First-principles data

1. NiPtSi [P4/nmm]: HISS+SOC calculated band gap 0.0 eV [measured: NiPtSi (P-62m): band gap 0 eV (metallic, no gap)]
2. Cl8CsRb3 [Cm]: DFT (PBEsol) calculated band gap 2.4 eV
3. CsSe4TlY2 [P-6m2], -0.5% uniaxial strain parallel to [0001]: DFT (r2SCAN) average volume per atom 31 Å^3/atom
4. AlN4Sc2Y [P3m1]: TASK hole conductivity effective mass (directional harmonic mean) 0.734 m_0
5. scheelite-type CaMoO4: DSH calculated band gap 6.2 eV [measured: band gap 4.76 eV (single crystal, optical absorption edge)]
6. GaHfIr2 [I4/mmm]: DFT (r2SCAN) (remark: without LO-TO splitting) highest-frequency Γ mode without LO–TO splitting 197 cm^-1
7. I3Li7O2 [I4/mmm]: DD-RSH-CAM calculated lowest direct band-gap energy E_dir 6.755 eV
8. AlIn4N2Sb3 [R3m]: PET-OMat-S (machine-learned potential) average volume per atom 26 Å^3/atom
9. SSe3Zn4 [P-43m], at 6 GPa: hybrid DFT (HSE06) calculated band gap 2.9 eV
10. HfZr3Cu2 [P4mm]: vdW-DF3-opt1 average volume per atom 19 Å^3/atom
11. Au2BiCa4P [P2/m]: DFT (r2SCAN) minimum optical phonon frequency ω_min at the Γ point (imaginary modes negative) 31.14 cm^-1
12. MoTaW2 [Immm]: TM E_form -0.1 eV per atom